Simulation summary

Formula  Space group  Case  lab value  Functional  Remark  Result
Ge5S4Se  I4/m  -  -  GGA-PBEsol  -  single-crystal elastic constant C44 29.67 GPa; Poisson's ratio (Hill) 0.214; aggregate compressional wave velocity VP 5.305 km/s; transverse elastic wave velocity in the polycrystal 3.199 km/s; θD from elastic constants 391.0 K
orthorhombic aluminum tetraoxycarbide  Cmc21  -  a = 5.76, b = 8.537, c = 9.121 Å (diffraction, on the paper's own axes)  HSE06  -  a 5.733 Å; unit-cell parameter b 8.551 Å; cell parameter along the c axis 9.095 Å; crystallographic density Dx 2.740 g/cm³; mean nearest-neighbor separation 1.799 Å; minimum distance from Al to its nearest neighbors 1.749 Å
Cu9Hg2Ge  P4/mmm  -  -  r²SCAN  -  heat of formation 0.10 eV atom⁻¹
orthorhombic Sr2Cr2O5  Pmmm  ISPIN = 1  -  revTPSS  doubtful  average DOS within approximately ±0.2 eV of the Fermi level 0.687 states/eV per atom
tetragonal HfIrFeB2  I-4m2  -  -  PBEsol+DMFT  -  calculated band gap Eg 0.00 eV
V3InN  Pm-3m  -  -  PET-OMAD-S (machine-learned potential)  -  cell volume per atom 12.5 A^3/atom
Ag2UO4  I4/mmm  -  -  HSE06  -  calculated band gap Eg 2.56 eV
tetragonal Ti5Co4Al  P4/mmm  -  -  WC  doubtful  average DOS within approximately ±0.2 eV of the Fermi level 0.987 states/eV per atom; spin polarisation of the electronic states near the Fermi level 13.39 %